Computed values

At the DFT (LDA) level, Cs$_{3}$PS$_{3}$ (space group R3m) (-0.75% [1-100] uniaxial strain) shows a calculated minimum direct band gap of 2.316 eV. According to HISS, AuRb$_{4}$I$_{2}$Cl (space group P2/m) (with the lattice vectors of Cs$_{4}$AuI$_{2}$Cl) has a calculated minimum direct band gap of 3.864 eV. According to hybrid DFT (HSE06), NaCsSe (space group P-6m2) (with the lattice vectors of CsNaS) has a calculated minimum direct band gap of 2.802 eV. At the HISS level, GeSi$_{3}$ (space group P2/m) (-1.5% biaxial (010) strain at constant perpendicular cell length) shows a calculated minimum direct band gap of 0.924 eV, a ΔE vs. the undeformed cell of 7.527 meV atom⁻¹ and an average in-plane stress (tensile positive) of -4.056 GPa. According to SCAN+rVV10, LuY$_{2}$AlO$_{6}$ (space group P3m1) has a calculated minimum direct band gap of 3.854 eV. According to hybrid DFT (HSE06), AgBiSeS (space group P3m1) (with the lattice vectors of YAgSeS) has a calculated minimum direct band gap of 1.185 eV. According to hybrid DFT (HSE06), YCuS2 (space group P3m1) (on the lattice of YCuSe2) has a calculated minimum direct band gap of 2.940 eV. According to HSE06+D3(BJ), PtSeSO$_{8}$ (space group Cm) (-1.6% (010) biaxial strain) has a calculated minimum direct band gap of 3.739 eV. At the DFT (PBEsol) level, FrAuSe (space group Cmcm) shows a calculated minimum direct band gap of 1.190 eV. At the hybrid DFT (HSE06) level, Ge$_{3}$Si$_{2}$ (space group R-3m) (+4.5% (0001) biaxial strain) shows a calculated minimum direct band gap of 0.360 eV, a ΔE vs. the undeformed cell of 50.64 meV atom⁻¹ and an average in-plane stress (tensile positive) of 7.723 GPa. At the optPBE-vdW level, V$_{2}$HfO$_{4}$ (space group Imma) shows a calculated minimum direct band gap of 0.950 eV. According to hybrid DFT (HSE06), CaNb2O6 (space group C2/m) (+1% biaxial strain in the (001) plane) has a calculated minimum direct band gap of 5.329 eV, a ΔE vs. the undeformed cell of 1.941 meV atom⁻¹ and an average in-plane stress (tensile positive) of 2.256 GPa. According to DFT (r2SCAN), AlInS$_{3}$ (space group Cmc2$_{1}$) has a calculated minimum direct band gap of 2.604 eV. According to r2SCAN0, Cd$_{2}$BeSTe$_{2}$ (space group P6$_{3}$mc) has a calculated minimum direct band gap of 2.094 eV. According to HSEsol, Mg$_{5}$CaAs$_{4}$ (space group P-3m1) has a calculated minimum direct band gap of 1.927 eV. At the hybrid DFT (HSE06) level, PdRb$_{2}$C$_{2}$ (space group P-3m1) (with the lattice vectors of K$_{2}$PdC$_{2}$) shows a calculated minimum direct band gap of 2.620 eV. Experiment gives unstrained PdRb2C2 (P-3m1) a smallest direct gap of 2.77 eV (powder, diffuse reflectance).